When AlCo2Nb (L2_1, Fm-3m) is measured, the saturation moment per atom is 0.338 μB. Calculations on tetragonal AlCo2Nb (space group P4/mmm) with r2SCAN yield a net moment of 0.5 μB/atom.
With PBEsol, we obtain for tetragonal Pb4C3Ge (space group P-4m2) a bulk modulus of 70 GPa.
Calculations on trigonal Pd5Pt3Si4 (space group P3m1) with PBEsol yield a density of states within about 0.4 eV of the Fermi level of 0.270 states/eV per atom.
Calculations on orthorhombic InSbS4 (space group Cmmm) with PBE (remark: doubtful) yield a density of states within about 0.2 eV of the Fermi level of 0.383 states/eV per atom.
Calculations on alpha-BiI (space group C2/m) (+3.6% shear strain between [010] and [100]) with r²SCAN+D3(BJ) yield a mean distance to the nearest neighbour of 3.073 Å, a shortest distance from Bi to its first shell of neighbours of 3.021 Å and a longest distance from Bi to its first shell of neighbours of 3.136 Å.
Calculations on a free-standing 2D crystal of SnS with GLLB-SC (remark: doubtful) yield a hole mass (harmonic mean over directions) of 0.181 m_e.
As measured, MoSSe (P3m1) has an optical gap of 1.68 eV (film, 1 layer, photoluminescence). Calculations on hexagonal MoSSe (space group P6_3mc) with LAK yield a calculated band gap of 0.9 eV.
Calculations on cubic Sn2Ir (space group Fm-3m) (at 3 GPa) with PET-OMat-S (machine-learned potential) (remark: without LO-TO splitting) yield a top optical phonon of 147 cm-1.
Calculations on orthorhombic Al3P2As (space group Pmm2) (+3.6% shear strain between [001] and [100]) with PET-MAD-S 1.6 (machine-learned potential) yield a lowest optical phonon at the zone centre (negative if imaginary) of 76.94 cm⁻¹.
With WC, we obtain for hexagonal Ru3LaSi2 (space group P6/mmm) (remark: doubtful: it includes the strain energy of another functional's geometry) an energy of formation of -0.6 eV/atom.
With LDA, we obtain for monoclinic AlGa2InAs4 (space group Cm) (+1.5% uniaxial strain along [001]) a hole mass (harmonic mean over directions) of 0.074 m_e, an energy relative to the unstrained cell of 1.642 meV/atom and a uniaxial stress, positive in tension of 1.540 GPa.
With LDA, we obtain for Mn2AuPdNi4 (space group Pmmm) a net moment of 1.2 μB/atom.
With PBEsol, we obtain for triclinic SiO2 (space group P1) (+2% biaxial strain in the (001) plane, other dimensions held) (remark: doubtful) a hole mass (harmonic mean over directions) of 4.445 m_e.
With LDA, we obtain for trigonal NbS2 (space group P-3m1) (on the lattice of PtS2) a density of states within about 0.2 eV of the Fermi level of 0.901 states/eV per atom, a mean Fermi velocity of 3.182 10⁵ m/s, an elastic constant C11 of 135.5 GPa, an elastic constant C12 of 64.81 GPa, an elastic constant C13 of 169.5 GPa and an elastic constant C33 of 197.9 GPa.
With PBEsol, we obtain for Hf3ZrO8 (space group P1) (P1 order with 41% unlike pairs) a volume of 11 Å³/atom.
Calculations on rhombohedral GeSi3 (space group R3m) (at 0.5 GPa) with PET-OMAD-S (machine-learned potential) yield a lowest optical phonon at the zone centre (negative if imaginary) of 83.40 cm⁻¹.
With PBE+D4, we obtain for Al2SeS (space group P-6m2) a bulk modulus of 33 GPa.
Calculations on rhombohedral HfPbLa2O6 (space group R-3) with PBE+U yield a calculated smallest direct gap of 2.781 eV.
In experiments on unstrained InP (F-43m), the bulk modulus is 71 GPa (from measured elastic constants). Calculations on hexagonal InP (space group P6_3mc) (on the lattice of InAs) with PBE+D3(BJ) yield a bulk modulus of 36 GPa.
With revTPSS, we obtain for hexagonal GaFe3Ta2 (space group P6_3/mmc) a net moment of 0.8 μB/atom.
With SCAN, we obtain for CdNbSb2 (space group P3m1) (remark: doubtful: it includes the strain energy of another functional's geometry) an energy of formation of 0.3 eV/atom.
Calculations on Mo4SSeTe6 (space group P3m1) (+1.6% biaxial strain in the (0001) plane) with r²SCAN+rVV10 yield a lattice constant a of 3.522 Å, a lattice constant c of 27.41 Å, a density of 7.110 g/cm³, a mean distance to the nearest neighbour of 2.656 Å, a shortest distance from S to its first shell of neighbours of 2.475 Å and a longest distance from S to its first shell of neighbours of 2.475 Å.
With r2SCAN, we obtain for orthorhombic HfMoS4 (space group Cmmm) a volume of 21 Å³/atom.
With PBEsol, we obtain for rhombohedral Ga2Al3Sb3As2 (space group R3m) an energy of formation of -0.2 eV/atom.
With MACE-MPA-0 (machine-learned potential), we obtain for rhombohedral Mg3Cd2Se3Te2 (space group R3m) a shear modulus (Hill average) of 14.03 GPa, a Young's modulus (Hill average) of 37.67 GPa, an elastic constant C11 of 62.77 GPa, an elastic constant C12 of 30.67 GPa, an elastic constant C13 of 25.72 GPa and an elastic constant C33 of 68.44 GPa.
Calculations on cubic CdSr3 (space group Fm-3m) with LDA+SOC yield a calculated band gap of 0.0 eV.
Calculations on rhombohedral GaInLu2O6 (space group R3) with PBEsol (remark: doubtful) yield a hole mass (harmonic mean over directions) of 3.103 m_e.
Calculations on rhombohedral Sn3Ni14Gd2 (space group R3m) with PBE+U yield a largest spin moment on one atom of 6.910 μB.
In experiments on ZrGeO4 (I41/a) at ambient pressure, the highest zone-centre phonon is 802 cm⁻¹ (powder, Raman spectroscopy). With PBEsol, we obtain for tetragonal ZrGeO4 (space group I-4m2) (at 4 GPa) (remark: without LO-TO splitting) a top optical phonon of 742 cm-1.
In the lab, ZrO2 (tetragonal, P42/nmc) shows a smallest direct gap of 5.87 eV (film, nanostructure, 5 nm layers in Al2O3 nanolaminate, Al2O3 absorption subtracted, optical transmission and reflection). Calculations on tetragonal ZrO2 (+1.5% biaxial strain in the (001) plane) with PBE0@PBE yield a calculated smallest direct gap of 6.617 eV.
With CHGNet 0.3.0 (machine-learned potential), we obtain for HfWTi2O8 (space group Cmmm) a volume of 12 Å³/atom.
Calculations on monoclinic SnC8Si (space group Cm) with PBEsol yield an energy of formation of 0.7 eV/atom.